With revPBE, we obtain for TlSrLaWO6 in F-43m (on the lattice of KSrLaWO6) a calculated band gap of 2.27 eV. Experiment gives Zn3WN4 (Pmn21) a = 6.56, b = 5.681, c = 5.324 Å (synchrotron powder XRD, on the paper's own axes). With DFT (PBEsol), we obtain for cation-ordered wurtzite Zn3WN4 a lattice constant a of 6.496 Å, a lattice constant b of 5.620 Å, a lattice constant c of 5.306 Å, a density of 7.475 g/cm³ and a mean distance to the nearest neighbour of 1.929 Å. With DFT (PBEsol), we obtain for YMnCo in Imma (+2% biaxial strain in the (001) plane, other dimensions held) a net magnetic moment of 0.89 μB/atom. Calculations on TaNbCN in Pm (-3% uniaxial strain along [100]) with DFT-LDA yield a density of states within about 0.2 eV of the Fermi level of 0.618 states/eV per atom. With r2SCAN+D3(BJ), we obtain for PbHgSe2 in #160 (remark: doubtful: it includes the strain energy of another functional's geometry) a formation energy of -0.26 eV/atom. Calculations on LiZn2Tl in #139 with DFT (PBE) yield a density of states within about 0.2 eV of the Fermi level of 0.323 states/eV per atom and a mean Fermi velocity of 10.96 10⁵ m/s. Experimentally, unstrained InGaZnO4 (R-3m) has a band gap of 3.27 eV (powder, optical gap). With PBE+D3(BJ), we obtain for InGaZnO4 (IGZO) in #160 ([11-20] axis strained by -3%, remaining dimensions unchanged) a calculated band gap of 1.40 eV. When WSSe (P3m1) is measured, the optical gap is 1.84 eV (film, 1 layer, photoluminescence band centre). Calculations on WSSe in #186 (in the unit cell of ReSSe) with PBE+D3(BJ) yield a calculated band gap of 0.87 eV. Calculations on SnSi5 in #119 with PET-OMat-S (machine-learned potential) yield a lowest optical phonon at the zone centre (negative if imaginary) of 87.33 cm⁻¹. With DFT (r2SCAN), we obtain for Tl2SiBrI5 in #107 a lowest optical phonon at the zone centre (negative if imaginary) of -25.68 cm⁻¹. With WC, we obtain for Hf3N2O3 in #36 (in the unit cell of Ti3N2O3) a calculated band gap of 3.11 eV. In the lab, AlP (F-43m) shows a formation enthalpy of -166.5 kJ/mol (single crystal, 298 K). Calculations on rock-salt aluminum phosphide in #225 with DFT (PBEsol) yield a formation energy of -0.37 eV/atom. With DFT (PBEsol), we obtain for Ba2VNbO6 in #123 (under uniaxial strain of +1.5% in the [001] direction) a calculated band gap of 0.00 eV. Calculations on pyrochlore-type indium disilicate (in the unit cell of In2Ge2O7) with DFT (PBE) yield a mean electron effective mass of 0.20 m_e. Calculations on bcc vanadium (+1.5% biaxial strain in (110), no Poisson relaxation) with PET-MAD-S 1.6 (machine-learned potential) yield an energy relative to the unstrained cell of 4.787 meV/atom and a mean in-plane stress, positive in tension of 3.826 GPa. Calculations on MgZnO2 in P3m1 (+3% biaxial strain in the (0001) plane) with GLLB-SC (remark: doubtful) yield a hole mass (harmonic mean over directions) of 1.014 m_e. With DFT (r2SCAN), we obtain for TaNbO5 in #6 a calculated band gap of 2.11 eV. With PET-MAD-S 1.6 (machine-learned potential), we obtain for SnPbGa2P2As2 in Cm a bulk modulus of 61 GPa. With DFT (PBEsol), we obtain for Ba2ZrTiO6 in #123 (under uniaxial strain of -1% in the [110] direction) a calculated smallest direct gap of 1.939 eV. With DFT (PBEsol), we obtain for InBN2 in #160 (at a pressure of 5 GPa) a mean electron effective mass of 0.19 m_e. With MACE-MPA-0 (machine-learned potential), we obtain for PbSi4C3Ge2 in #119 (remark: doubtful: it relaxed to a cell whose proportions differ from the given one's by over 8%) a bulk modulus of 110 GPa. With DFT (r2SCAN), we obtain for Sc2YBAs4 in #47 (at a pressure of 5 GPa) a lattice constant a of 3.577 Å, a lattice constant b of 5.567 Å, a lattice constant c of 7.645 Å, a density of 5.338 g/cm³, a mean distance to the nearest neighbour of 2.529 Å and a mean distance from the B site to its 6 nearest neighbours of 2.492 Å. With bond-order (force field), we obtain for wurtzite gallium arsenide in #186 (under uniaxial strain of +1.5% in the [0001] direction) a lowest optical phonon at the zone centre (negative if imaginary) of 93.55 cm⁻¹. With DFT (PBE), we obtain for ScBiO4 in #82 (remark: doubtful: it includes the strain energy of another functional's geometry) a formation energy of -1.63 eV/atom. In experiments on unstrained CuGaSe2 (chalcopyrite, I-42d), the highest zone-centre phonon is 273 cm⁻¹ (single crystal, E mode, Raman). Calculations on chalcopyrite copper gallium diselenide (under uniaxial strain of -0.5% in the [110] direction) with MACE-MPA-0 (machine-learned potential) (remark: without LO-TO splitting) yield a highest zone-center phonon frequency of 224 cm-1. With PET-OMat-S (machine-learned potential), we obtain for beta-antimony tetroxide (under uniaxial strain of +0.8% in the [001] direction) an energy relative to the unstrained cell of 0.224 meV/atom and a uniaxial stress, positive in tension of 0.676 GPa. When SiC (R3m) is measured, the band gap is 3.0 eV (15R, indirect). Calculations on 15R-silicon carbide with DFT (PBE) yield a calculated band gap of 1.96 eV. With PET-OMat-S (machine-learned potential), we obtain for RhCo2 in P-3m1 a volume of 12.2 Å³/atom. Calculations on TiGe in #186 (in the unit cell of SnGe) with DFT (PBE) yield a mean electron effective mass of 1.15 m_e. Calculations on ordered AlP0.75As0.25 in #166 with DFT (PBEsol) yield a density of states within about 0.2 eV of the Fermi level of 0.293 states/eV per atom. Calculations on W3MoS4Se4 in Pm with GFN1-xTB (tight binding) yield a hole mass (harmonic mean over directions) of 0.764 m_e. With DFT (PBEsol), we obtain for LiPb2ReO6 in Fm-3m a density of 9.554 g/cm³, a mean distance to the nearest neighbour of 2.076 Å, a lattice constant a of 7.879 Å and a mean distance from the Pb site to its 12 nearest neighbours of 2.787 Å.